We ran GGA-PBE on Pb2TiSnO6 (P4/mmm) and found that its cell parameter a is 4.060 angstrom, its length of lattice vector c is 8.061 angstrom, its calculated density is 8.459 g/cm^3, its ⟨dNN⟩ is 2.156 angstrom, its shortest Pb–neighbor distance in the first coordination shell is 2.802 angstrom and its distance from Pb to its farthest first-shell neighbor is 2.921 angstrom. When Ga₆SeS₅ (Cm) (under biaxial strain of +1% in the (100) plane) is calculated with SevenNet-l3i5+D3(BJ) (machine-learned potential), the average volume per atom is 22.2 Å^3/atom. When rutile titanium dioxide (P4₂/mnm) (uniaxially strained by -1% along [001]) is calculated with PET-OMAD-S (machine-learned potential), the average volume per atom is 10.3 Å^3/atom. Measurements on unstrained TiO2 (P42/mnm) find a volume of 10.38 Å³/atom (diffraction). We ran PBE+D3(BJ) on Mo₂Nb₂O₁₁ (R3̄m) (in the V₂Mo₂O₁₁ lattice) (remark: doubtful) and found that its hole conductivity effective mass (directional harmonic mean) is 2.036 mₑ. We ran PET-OMAD-S (machine-learned potential) on SnCSi (Cm) and found that its softest optical mode frequency at q = 0 (negative if unstable) is 79.03 cm⁻¹. When Ni₃Co₃Ru₂ (P4̄m2) is calculated with SevenNet-l3i5 (machine-learned potential), the average volume per atom is 11.4 Å^3/atom. When NaTlH₂O₂ (Pm) is calculated with MACE-MPA-0 (machine-learned potential) (remark: doubtful: it relaxed to a cell whose proportions differ from the given one's by over 8%), the modulus of rigidity (Hill average) is 4.32 GPa, the VRH Young's modulus is 10.90 GPa, the νH is 0.262, the longitudinal acoustic velocity (polycrystalline average) is 1.788 km s⁻¹, the transverse elastic wave velocity in the polycrystal is 1.016 km s⁻¹ and the elastic-constant Debye temperature TD is 130.1 K. When PbGe9 (Imm2) is calculated with LDA, the E_form is 0.08 eV per atom.